tetragonal LuPO$_{4}$ (space group P4/nbm, #125) by r2SCAN -> Hill shear modulus 94.35 GPa, polycrystalline Young's modulus (Hill) 240.2 GPa, elastic stiffness constant C$_{11}$ 240.2 GPa, elastic stiffness constant C$_{12}$ 140.8 GPa, elastic stiffness constant C$_{13}$ 125.1 GPa, elastic stiffness constant C$_{33}$ 334.4 GPa; vs experimental value: LuPO4 (I41/amd): shear modulus 73.3 GPa (Hill average of elastic constants measured by Brillouin scattering), Young's modulus 192.1 GPa (Hill average of elastic constants measured by Brillouin scattering)
orthorhombic CuAu$_{3}$La$_{2}$ (space group Pmm2, #25), substitutional Cd impurity at the Au site (next to 3 Au), 1/12 substitution by HSEsol -> density of states within about 0.4 eV of the Fermi energy 0.577 states/eV per atom
rhombohedral Al$_{11}$NaN$_{12}$ (space group R3, #146), well-separated dopants by r2SCAN -> maximum site-projected spin moment 0.584 μB
hexagonal SnSc$_{4}$C$_{2}$Sb (space group P$\bar{6}$m2, #187), neutral Sb vacancy, 32-atom simulation cell by r2SCAN -> mean radial displacement of the defect's first coordination shell (positive outward) 0.016 Å, largest host-atom relaxation distance 0.035 Å
Ce2Fe12P7 (space group P-6), As substituting for P (site 1 of 3), 1 in 14 by PET-OMat-S (machine-learned potential) -> substitutional energy 1.36 eV
V2Mo, (110) film, about 11 Å thick, with Ge for the outermost V by PBEsol -> workfunction 4.26 eV
CaMg6In4 (space group P-6m2), Cd substituting for In (6-fold site), 1 in 12 by r2SCAN -> density of states within about 0.4 eV of the Fermi energy 0.330 states/eV per atom
rhombohedral Ir$_{2}$RuY$_{4}$ (space group R$\bar{3}$m, #166), neutral Y vacancy (7-fold site), 28-atom simulation cell by r2SCAN -> density of states within about 0.4 eV of the Fermi energy 0.595 states/eV per atom